Simulation summary

With LDA, we obtain for Ga4AlSb5 [Imm2] (remark: without LO-TO splitting) an ω$_{max}$(Γ) of 323 cm-1.
Calculations on the (110) surface of WGeSi [I4mm] (4.6 Å film) with SevenNet-0 (machine-learned potential) yield a specific surface energy of 0.99 J m⁻².
With r²SCAN, we obtain for ThCr2Si2-type Ba122 a density of states within about 0.4 eV of the Fermi energy of 0.660 states/eV per atom.
Calculations on a Cr-on-W substitution (Cr$_{W}$) in WMo$_2$ [No. 164] (Cr doping level: 11.1%) with PBEsol yield a density of states within about 0.4 eV of the Fermi energy of 0.630 states/eV per atom.
With PBE, we obtain for a neutral Si vacancy (site 1 of 2) in SiO2 [P213] (24-atom cell, Si-rich) an E$_{form}$ of 16.02 eV.
With PBEsol, we obtain for a (010) thin film of FeNiB$_2$ (ca. 7 Å thick, in the ordered crystal's own setting) a total magnetic moment per atom of 0.29 μB/atom.
Calculations on Al substituting for Si (next to 4 Si) in GeSi2 [P3m1] (1 in 16) with r²SCAN (remark: doubtful) yield a net spin magnetisation per cell of 0.218 μ_B and a highest spin magnetic moment among all atomic sites of 0.012 μ_B.
Calculations on Al$_3$GaB$_4$N$_4$As$_4$ [No. 187] with PBE+D3(BJ) yield a density of 3.768 g/cm³, an average nearest-neighbor distance ⟨d$_{NN}$⟩ of 1.880 Å, a cell parameter a of 6.526 Å, a cell length c of 6.566 Å, an average distance between Al and its 3 nearest neighbours of 1.871 Å and an average distance between Ga and its 3 nearest neighbours of 1.924 Å.
With PBEsol, we obtain for the (111) surface of L12 Fe3Ni [Pm-3m] (4.0 Å film) a total magnetic moment per atom of 2.16 μB/atom.
With PBE, we obtain for a sheet of PtS2 [P-3m1] (3 layers) an electron affinity χ of 4.64 eV.
Calculations on Cl substituting for Se (next to 3 Nb) in NbWSe4 [P-6m2] (1 in 16) with MACE-MPA-0 (machine-learned potential) (remark: doubtful: it includes the strain energy of another functional's geometry) yield a substitution energy E$_{sub}$ of -0.95 eV.
Calculations on Pb$_3$Sn$_2$Se$_2$Te$_3$ (010) [No. 44] (slab thickness = 12.5 Å) with LDA yield an electron affinity χ of 3.73 eV.
Calculations on Sc substituting for Mo (next to 4 S and 2 Te) in Mo4Te3S5 [Cm] (12.5% Sc) with r²SCAN+D3(BJ) (remark: doubtful: the moment doesn't fit the electron count, so bands are partly filled on this k-mesh) yield a calculated largest eigenvalue gap in the neighborhood of the Fermi level of 0.368 eV and a calculated ε(lowest unoccupied) − ε(highest occupied) of 0.000 eV.
Calculations on Ni$_3$In$_2$Bi$_2$ (001) [No. 12] (slab thickness = 10.5 Å) with MACE-MPA-0 (machine-learned potential) yield a specific surface energy of 0.55 J m⁻².
Calculations on FeB-type zirconium monosilicide with LDA yield a density of states within about 0.2 eV of the Fermi energy of 0.261 states/eV per atom.
With PBEsol, we obtain for Ru$_3$Al (010) [No. 71] (slab thickness = 6.5 Å) a specific surface energy of 2.33 J m⁻².
With PBE, we obtain for fcc aluminum (111) (slab thickness = 18.7 Å) a workfunction of 4.08 eV. Measurements on it find a work function of 4.24 eV ((111) face, clean surface).
With PBE+D3(BJ), we obtain for hcp zinc (0001) [No. 194] (slab thickness = 7.4 Å) a workfunction of 4.24 eV. As measured, the (0001) surface of Zn (P63/mmc) has a work function of 4.4 eV (single crystal, (0001) face, photoemission).
Calculations on ScAlO3 [R32] with PBE yield a density of 3.853 g/cm³, an average nearest-neighbor distance ⟨d$_{NN}$⟩ of 1.975 Å, a cell parameter a of 5.108 Å, a cell length c of 13.72 Å and an average distance between Sc and its 6 nearest neighbours of 2.121 Å. When ScAlO3 (perovskite, Pnma) is measured, the density is 4.28 g/cm³.
With PBE, we obtain for the (100) surface of PtPdSi2 [Pmn21] (7.1 Å film) a workfunction of 4.67 eV.
Calculations on a N-on-O substitution (N$_{O}$) (site 2 of 3) in θ-alumina (1 out of 18) with PBE+D3 (remark: doubtful: it includes the strain energy of another functional's geometry) yield a substitution energy E$_{sub}$ of 4.90 eV.
Calculations on dicalcium nitride [No. 166] with PBE+D3(BJ) yield a density of states within about 0.2 eV of the Fermi energy of 0.307 states/eV per atom and a ⟨v$_F$⟩ of 4.535 10⁵ m/s.
Calculations on Co$_2$GeSi (001) [No. 4] (slab thickness = 9.0 Å) with r²SCAN yield a workfunction of 4.58 eV.
Calculations on tetragonal scheelite bismuth vanadate (001) (slab thickness = 11.6 Å) with PBEsol yield a specific surface energy of 0.40 J m⁻².